DFT results

Task: estimate the HSE06 result for ZnRe2O8 in P-3m1.
Answer: calculated least direct gap 5.65 eV

Q: What does HSE06 give for ZrSiO4 in F-43m?
A: The calculated least direct gap is 6.38 eV.

Task: estimate the HSE06 result for Na2PdSe2 in Cmc2_1.
Answer: calculated least direct gap 2.13 eV and calculated band gap with spin-orbit coupling 1.52 eV

In the lab, Tl2Cu2SnS4 (Ibam) shows a band gap of 1.4 eV (powder).
Q: What does HSE06 give for Tl2Cu2SnS4 in Ibam?
A: The calculated least direct gap is 1.55 eV and the calculated band gap with spin-orbit coupling is 0.91 eV.